DFT results

tetragonal RbOsReO8 (I-4)
functional: DFT (r2SCAN)
volume: 20.8 Å³ per atom

zinc-blende copper(I) chloride
functional: hybrid DFT (HSE06)
volume: 20.2 Å³ per atom
lab value: volume = 19.90 Å³/atom (diffraction)

MgPt2Be (P4/mmm)
functional: DFT (r2SCAN)
volume: 13.4 Å³ per atom

rhombohedral KYGe4 (R-3m)
functional: DFT (r2SCAN)
volume: 25.4 Å³ per atom

hexagonal Nb2CS (P-6m2)
functional: DFT (r2SCAN)
volume: 13.5 Å³ per atom

orthorhombic Li5I2Br3 (Cmc21)
functional: r2SCAN+D4
volume: 27.6 Å³ per atom

monoclinic KAsS2 (Cc)
functional: r2SCAN+rVV10
volume: 30.7 Å³ per atom

rhombohedral Ca2Pt3O8 (R-3m)
functional: DFT (r2SCAN)
volume: 13.2 Å³ per atom
lab value: volume = 13.13 Å³/atom (diffraction)